First-principles data

| formula | space group | system | method | remark | volume [Å³ per atom] | measured |
|---|---|---|---|---|---|---|
| ordered Sr0.5Ca0.5RuO3 | I-42m | -1% [100] uniaxial strain | r2SCAN | - | 11.8 | - |
| ordered SbInSe1.5Te1.5 | Pm | - | LDA | doubtful: it relaxed to a cell whose proportions differ from the given one's by over 8% | 29.7 | - |
| Al3PAs2 | Imm2 | - | PET-OMAD-S (machine-learned potential) | - | 22.0 | - |
| MgSnN2 | P3m1 | - | r2SCAN | - | 14.0 | - |
| TiGeSi | Fdd2 | - | PET-MAD-S 1.6 (machine-learned potential) | - | 14.8 | - |
| Zr5CN4 | R-3m | biaxially strained by +0.8% in the (10-10) plane | PBEsol | - | 12.1 | - |
| delafossite copper gallium oxide | R-3m | - | PET-OMAD-S (machine-learned potential) | - | 10.9 | volume 11.32 Å³/atom (diffraction) |
| EuNiSb | Pnma | - | PBE+U | - | 22.4 | - |
| BiSb3Se2Te4 | Cm | +2.25% [010] uniaxial strain | PET-MAD-S 1.6+D3(BJ) (machine-learned potential) | - | 31.6 | - |
| ordered Cd0.5Hg0.5Br2 | P-4m2 | biaxially strained by +1% in the (001) plane | PBE+D3 | - | 34.0 | - |
| RuFeIn2 | P4/mmm | at 6 GPa | MACE-MPA-0 (machine-learned potential) | - | 16.1 | - |
| PdNi7Si4 | P-3m1 | at 5 GPa | PBE | - | 11.2 | - |